DFT (r2SCAN) run on In (I4/mmm, tetragonal) finished: volume = 26 Å³/atom; vs expt.: volume = 26.14 Å³/atom (diffraction)
DFT (r2SCAN) run on Ag finished: density of states within about 0.2 eV of the Fermi level = 0.257 states/eV per atom, mean Fermi velocity = 14.73 10⁵ m/s, Drude plasma energy (mean over directions) = 9.342 eV, resistivity times mean free path, ρλ (mean over directions) = 8.487 10⁻¹⁶ Ω m²; vs expt.: plasma energy = 9.2 eV (Drude plasma energy)
PET-MAD-S 1.6 (machine-learned potential) run on zinc-blende AlP (F-43m) finished: mean lattice thermal conductivity at 300 K = 116.2 W/(m K), mean lattice thermal conductivity at 300 K with a single isotope of each element = 116.2 W/(m K); vs expt.: thermal conductivity = 92 W/(m K) (cubic)
HSEsol run on ScGaAlN3 (I4mm, tetragonal) finished: calculated smallest direct gap = 1.880 eV
PET-OMAD-S+D3(BJ) (machine-learned potential) run on InGaAlP3 (P3m1), +2.4% uniaxial strain along [0001] finished: mean lattice thermal conductivity at 300 K = 31.27 W/(m K), lattice thermal conductivity across the c axis at 300 K = 35.41 W/(m K), lattice thermal conductivity along the c axis at 300 K = 23.01 W/(m K), mean lattice thermal conductivity at 300 K with a single isotope of each element = 31.78 W/(m K)
rSCAN run on RuRhNiAl3 (P4mm, tetragonal) (remark: doubtful: it includes the strain energy of another functional's geometry) finished: formation energy = -0.9 eV/atom
PET-OMAD-S (machine-learned potential) run on Li4Br3Cl (Pm-3m, cubic) finished: energy of mixing from LiCl and LiBr in the Fm-3m structure = 10.84 meV/atom
DFT (LDA) run on β-NiGa finished: density of states within about 0.2 eV of the Fermi level = 0.414 states/eV per atom, mean Fermi velocity = 7.466 10⁵ m/s